At the DSH level, the Pb_{Ti} defect in Ruddlesden–Popper Sr₃Ti₂O₇ (1 out of 4) shows a calculated largest spacing between adjacent energy levels near the Fermi level of 4.617 eV and a calculated HOMO-LUMO energy gap ΔEHL of 4.617 eV. Experimentally, undoped Sr3Ti2O7 (I4/mmm) has a band gap of 3.44 eV (powder, 295 K, diffuse reflectance).
According to GW (G0W0 from r2SCAN), triclinic PbFe₂P₄O₁₄ (P1̄) (remark: not the ground state) has a calculated largest spacing between adjacent energy levels near the Fermi level of 4.250 eV and a calculated HOMO-LUMO energy gap ΔEHL of 4.250 eV.
According to DD-RSH-CAM, In4TeSe2S (Pm) has a calculated largest spacing between adjacent energy levels near the Fermi level of 1.215 eV and a calculated HOMO-LUMO energy gap ΔEHL of 1.215 eV.
At the HSE12s level, the Mo_{V} defect (site 1 of 2) in tavorite-type LiPVO₄F (16.7% Mo substitution) shows a calculated largest spacing between adjacent energy levels near the Fermi level of 2.910 eV, a calculated HOMO-LUMO energy gap ΔEHL of 2.910 eV and a M_tot per cell of 13 Bohr magnetons.
According to TASK, a neutral K vacancy (next to 2 F and 4 H) in K4H3F (Pm-3m) (32-atom cell) has a calculated largest spacing between adjacent energy levels near the Fermi level of 6.375 eV and a calculated HOMO-LUMO energy gap ΔEHL of 0.000 eV.
At the DD-PBE0 level, the V_{O}⁰ defect (4-fold site) in trigonal BaSrAl₄O₈ (P3̄1m) (42-atom supercell) shows a calculated largest spacing between adjacent energy levels near the Fermi level of 5.556 eV and a calculated HOMO-LUMO energy gap ΔEHL of 5.556 eV.
At the GW (G0W0 from HSE06) level, HfGe2Si3N8 (R-3m) shows a calculated largest spacing between adjacent energy levels near the Fermi level of 2.680 eV and a calculated HOMO-LUMO energy gap ΔEHL of 2.680 eV.
According to HSE12, the I_{At} defect in cubic Fr₂ThAt₆ (Fm3̄m) (1 out of 24) has a calculated largest spacing between adjacent energy levels near the Fermi level of 3.779 eV and a calculated HOMO-LUMO energy gap ΔEHL of 3.779 eV.
At the DFT-HSE06 level, triclinic Ga₄B₄P₅TeSb₂ (P1) (pair in the close arrangement) (remark: doubtful) shows a calculated largest spacing between adjacent energy levels near the Fermi level of 1.003 eV.
According to DFT-r2SCAN, Er replacing In in zincblende InP (on 1 of 16 sublattice sites) (remark: doubtful) has a calculated largest spacing between adjacent energy levels near the Fermi level of 0.981 eV. As measured, undoped InP (zincblende, F-43m) has a band gap of 1.42 eV.
At the DFT-r2SCAN level, Al substituting for Sn in PbSnO3 (R-3c) (1 in 6) shows a calculated largest spacing between adjacent energy levels near the Fermi level of 2.526 eV and a calculated HOMO-LUMO energy gap ΔEHL of 0.000 eV. In the lab, undoped PbSnO3 (Fd-3m) shows a band gap of 2.8 eV (powder, UV-vis diffuse reflectance).
At the DFT-HSE06 level, tetragonal MgAl₂GeN₄ (I4̄2m) shows a calculated largest spacing between adjacent energy levels near the Fermi level of 4.714 eV and a calculated HOMO-LUMO energy gap ΔEHL of 4.714 eV.
At the DFT (LDA) level, the In_{Ge} defect in perovskite ZnGeO₃ (Pnma) (1 out of 8) shows a calculated largest spacing between adjacent energy levels near the Fermi level of 1.910 eV and a calculated HOMO-LUMO energy gap ΔEHL of 0.000 eV.
At the HSE06@PBE level, monoclinic HfZrSn₂S₈ (C2/m) shows a calculated largest spacing between adjacent energy levels near the Fermi level of 1.183 eV and a calculated HOMO-LUMO energy gap ΔEHL of 1.183 eV.
According to DFT (LDA), the Hᵢ⁰ defect in rhombohedral CdS (R3m) (24-atom supercell) has a calculated largest spacing between adjacent energy levels near the Fermi level of 0.717 eV and a calculated HOMO-LUMO energy gap ΔEHL of 0.000 eV. As measured, undoped CdS (P63mc) has a band gap of 2.42 eV.
According to DD-PBE0, the As_{P} defect (8-fold site) in orthorhombic Sr₂HgP₂ (Cmc2₁) (1 out of 12) has a calculated largest spacing between adjacent energy levels near the Fermi level of 0.922 eV and a calculated HOMO-LUMO energy gap ΔEHL of 0.922 eV.
According to DFT-HSE06, the As_{Te} defect (next to 2 Cd and 2 Hg) in monoclinic Cd₄HgS₃Te₂ (Cm) (1 out of 6) has a calculated largest spacing between adjacent energy levels near the Fermi level of 0.672 eV and a calculated HOMO-LUMO energy gap ΔEHL of 0.000 eV.
At the RS-DDH level, Ca substituting for Bi (site 2 of 2) in SrBi2O4 (C2/m) (1 in 8) shows a calculated largest spacing between adjacent energy levels near the Fermi level of 1.956 eV, a calculated HOMO-LUMO energy gap ΔEHL of 1.780 eV, a M_tot per cell of 1 Bohr magnetons and a highest spin magnetic moment among all atomic sites of 0.351 Bohr magnetons.
According to DFT-HSE06, triclinic AgHg₂I₅ (P1) has a calculated largest spacing between adjacent energy levels near the Fermi level of 2.373 eV and a calculated HOMO-LUMO energy gap ΔEHL of 2.373 eV.
According to DFT-PBEsol, the F_{O} defect in tetragonal YOCl (1 out of 8) has a calculated largest spacing between adjacent energy levels near the Fermi level of 4.384 eV and a calculated HOMO-LUMO energy gap ΔEHL of 0.000 eV.
According to LC-ωPBE, monoclinic CaGeP₂O₈ (C2/c) has a calculated largest spacing between adjacent energy levels near the Fermi level of 12.29 eV and a calculated HOMO-LUMO energy gap ΔEHL of 12.29 eV.
According to DFT-HSE06, hexagonal GdInO₃ (P6₃cm) has a calculated largest spacing between adjacent energy levels near the Fermi level of 3.430 eV, a calculated HOMO-LUMO energy gap ΔEHL of 3.430 eV and a highest spin magnetic moment among all atomic sites of 6.843 Bohr magnetons.
At the DFT-HSE06 level, the S_{P} defect (site 1 of 4) in monoclinic ordered GaP₀.₅As₀.₅ (Pm) (1 out of 8) shows a calculated largest spacing between adjacent energy levels near the Fermi level of 1.271 eV and a calculated HOMO-LUMO energy gap ΔEHL of 0.000 eV. In experiments on undoped GaP0.5As0.5 (alloy, F-43m), the band gap is 2.0 eV (300 K).
At the DFT-HSE06 level, monoclinic In₄Al₂NP₅ (Pm) shows a calculated largest spacing between adjacent energy levels near the Fermi level of 0.466 eV and a calculated HOMO-LUMO energy gap ΔEHL of 0.466 eV.
According to DFT-HSE06, the Pd_{Na} defect in rhombohedral NaAlPb₂O₆ (R3) (1 out of 4) (remark: doubtful: the moment doesn't fit the electron count, so bands are partly filled on this k-mesh) has a calculated largest spacing between adjacent energy levels near the Fermi level of 0.566 eV, a calculated HOMO-LUMO energy gap ΔEHL of 0.000 eV, a M_tot per cell of 2 Bohr magnetons and a highest spin magnetic moment among all atomic sites of 1.397 Bohr magnetons.
At the TM level, a neutral Ga vacancy (site 5 of 8) in a sheet of Ga4Te2SeS (32-atom cell) shows a calculated largest spacing between adjacent energy levels near the Fermi level of 1.413 eV and a calculated HOMO-LUMO energy gap ΔEHL of 0.060 eV.
According to DFT-PBEsol, tetragonal RbLiZnSe₂ (I4̄m2) has a calculated largest spacing between adjacent energy levels near the Fermi level of 1.877 eV and a calculated HOMO-LUMO energy gap ΔEHL of 1.877 eV.
According to RS-DDH, K2H4CdCr2O10 (P-1) has a calculated largest spacing between adjacent energy levels near the Fermi level of 5.915 eV and a calculated HOMO-LUMO energy gap ΔEHL of 5.915 eV.
According to mBEEF, the Cd_{Cu} defect in monoclinic Cu₂In₂S₃Te (C2) (1 out of 8) has a calculated largest spacing between adjacent energy levels near the Fermi level of 0.254 eV and a calculated HOMO-LUMO energy gap ΔEHL of 0.000 eV.
According to DFT-HSE06, the Cl_{I} defect in monoclinic KHBrI (Pm) (1 out of 8) has a calculated largest spacing between adjacent energy levels near the Fermi level of 4.748 eV and a calculated HOMO-LUMO energy gap ΔEHL of 4.748 eV.
According to TASK, Sr2Cu2ZnO2Se2 (I4/mmm) has a calculated largest spacing between adjacent energy levels near the Fermi level of 1.867 eV and a calculated HOMO-LUMO energy gap ΔEHL of 1.867 eV. Measurements on it find a band gap of 2.16 eV (powder, diffuse reflectance).
According to HSE06+D3(BJ), a neutral Se vacancy (next to 3 Hg) in SnHgSe2 (R3m) (28-atom cell) has a calculated largest spacing between adjacent energy levels near the Fermi level of 0.411 eV and a calculated HOMO-LUMO energy gap ΔEHL of 0.411 eV.